First-principles data

We ran mBJ on SnGeS4 (I-4, No. 82) (uniaxial strain ε = +1.6% along [100]) and found that its mean electron mass is 0.56 electron masses. When the copper aluminum gallium oxide Cu2AlGaO4 (P-3m1, No. 164) (-3% biaxial strain parallel to (0001)) is calculated with DFT-PBE, the mean electron mass is 0.53 electron masses. When the gallium aluminum sulfide Ga5Al3S8 (P3m1, No. 156) is calculated with DFT-r2SCAN, the mean electron mass is 0.69 electron masses. We ran DFT-PBE on TaNbO5 (Pm) (-1% biaxial strain in the (010) plane) (remark: doubtful) and found that its mean electron mass is 0.48 electron masses. When MgZn2O3 (Imm2) (+1% uniaxial strain along [010]) is calculated with DFT-PBE, the mean electron mass is 0.22 electron masses. We ran DFT (LDA) on TiGeSi2N4O2 (P1, No. 1) (uniaxial strain ε = +2% along [010]) (remark: doubtful) and found that its mean electron mass is 1.37 electron masses. When the strontium lead zirconium oxide SrPbZr2O6 (Pmm2, No. 25) (-1.6% biaxial strain parallel to (010)) is calculated with DFT (LDA) (remark: doubtful), the mean electron mass is 1.27 electron masses. We ran DFT-PBEsol on InGaP2 (Cm) (+0.75% uniaxial strain along [100]) and found that its mean electron mass is 0.07 electron masses. In the lab, InGaP2 (alloy, F-43m) shows an electron mass of 0.092 m_e (film, optically detected cyclotron resonance). When the barium tin fluoride BaSnF4 (P21, No. 4) is calculated with DFT-PBEsol, the mean electron mass is 0.96 electron masses. We ran DFT (LDA) on NaLiI6O16 (P-4, No. 81) (+1.6% biaxial strain parallel to (100)) (remark: doubtful: the cells may differ in a second way, such as a distortion that only some of them made, so their differences needn't come from the stated change) and found that its mean electron mass is 1.26 electron masses. We ran GLLB-SC on defect chalcopyrite ZnGa2S4 (I-4) (+0.5% uniaxial strain along [100]) and found that its mean electron mass is 0.25 electron masses. When AsTaF8 (Cmmm, No. 65) (external pressure of 2 GPa) is calculated with PBE+D3(BJ) (remark: doubtful: the result may have an error that comes from the set-up or the analysis), the mean electron mass is 1.25 electron masses.